DFT results

Q: What does SOGGA11 give for Co3Pt2 (P-3m1) (-1.5% biaxial strain in the (0001) plane)?
A: The density of states within about 0.2 eV of the Fermi energy is 1.013 states/eV per atom, the spin polarization near the Fermi level is -39.11 %, the maximum local spin moment is 1.845 μB, the strain energy is 9.818 meV atom⁻¹ and the average of the two in-plane principal stresses (tension taken as positive) is -7.887 GPa.

Q: What does r²SCAN give for Cr2Sc2Ba3As2O5 (#139)?
A: The net magnetization is 0.00 μB/atom.

Q: What does r²SCAN give for NiTe (I4/m)?
A: The lattice parameter along the a axis is 9.201 Å, the unit-cell parameter c is 3.783 Å, the mass density is 7.727 g/cm3 and the average nearest-neighbour interatomic distance is 2.548 Å.
In experiments on NiTe (NiAs type, P63/mmc), the density is 8.08 g/cm³ (powder, pycnometry).

Task: estimate the GGA-PBEsol result for InAlTe2 (I4/mcm).
Answer: cell volume per atom 28.9 Å^3/atom

Q: What does GGA-PBEsol give for PtRu2Nb (#123)?
A: The enthalpy of formation is -0.41 eV per atom.

Task: estimate the GGA-PBEsol result for WHg3N4 (#121).
Answer: cell volume per atom 15.8 Å^3/atom

Task: estimate the HSE result for ZnInAsS (R3m).
Answer: effective mass of electrons 0.11 m_0

Task: estimate the GGA-PBEsol result for Au3AgPd4V4 (#5) ((001) plane strained biaxially by +0.5%) (remark: doubtful).
Answer: lattice parameter along the a axis 9.171 Å, unit cell dimension b 8.282 Å, unit-cell parameter c 4.730 Å, mass density 12.50 g/cm3, average nearest-neighbour interatomic distance 2.698 Å and shortest V–X distance (X in the first shell) 2.696 Å

Q: What does evGW0@r2SCAN give for SnK2Cl4I2 (#139)?
A: The calculated smallest direct gap is 4.027 eV and the median optical transition energy E_med is 10.69 eV.

Task: estimate the MS-PBEl result for ordered FeCo2Al0.5In0.5 (#129).
Answer: net magnetization 1.26 μB/atom

Q: What does HSE give for Ni2B3 (P63/mmc)?
A: The enthalpy of formation is 0.12 eV per atom.

Task: estimate the HSE result for Ni2Co3 (#123).
Answer: net magnetization 1.41 μB/atom
Measurements on Co0.6Ni0.4 (alloy, Fm-3m) find a saturation moment per atom of 1.33 μB.

Q: What does r²SCAN give for Sn3Cu6AgNi2 (#44) (at 20 GPa)?
A: The calculated band gap is 0.00 eV.

Q: What does rVV10 give for C8H14O6Se2 (P-1)?
A: The lowest optical phonon frequency at Γ (imaginary shown as negative) is 55.54 cm⁻¹.

Q: What does DD-RSH-CAM+SOC give for C2H4N2S2 (P21/c)?
A: The calculated smallest direct gap is 4.523 eV.

Q: What does r²SCAN give for InAu3Cu3Ag (#187) (at 9 GPa)?
A: The calculated band gap is 0.00 eV.

Q: What does MACE-MPA-0 (machine-learned potential) give for Pd3Pt2Fe3 (R-3m) (remark: not the ground state)?
A: The enthalpy of formation is -0.06 eV per atom.

Task: estimate the r²SCAN result for BaIrAlO6 (P-31c).
Answer: cell volume per atom 14.2 Å^3/atom

Q: What does CHGNet 0.3.0 (machine-learned potential) give for cubic VSrO3 (+1.5% uniaxial deformation along [110])?
A: The cell volume per atom is 12.0 Å^3/atom.
Measurements on unstrained VSrO3 (Pm-3m) find a volume of 11.35 Å³/atom (diffraction).

Q: What does r²SCAN give for IrGe (Pnma)?
A: The cell volume per atom is 15.7 Å^3/atom.
Experiment gives it a volume of 15.37 Å³/atom (diffraction).

Q: What does BLYP give for Ni2FeTa (#123)?
A: The cell volume per atom is 12.8 Å^3/atom.

Q: What does GGA-PBEsol give for UCuSb (P63/mmc) (remark: doubtful: this method may have relaxed the cell to another structure than the given one)?
A: The lowest optical phonon frequency at Γ (imaginary shown as negative) is 47.57 cm⁻¹.

Q: What does PET-OMat-S (machine-learned potential) give for NiPtZr2 (#11)?
A: The B0 is 148 GPa.

Task: estimate the HSE06+D3(BJ) result for 1T-TiS2 (P-3m1) (+2% uniaxial strain along [0001], other dimensions held).
Answer: calculated smallest direct gap 1.155 eV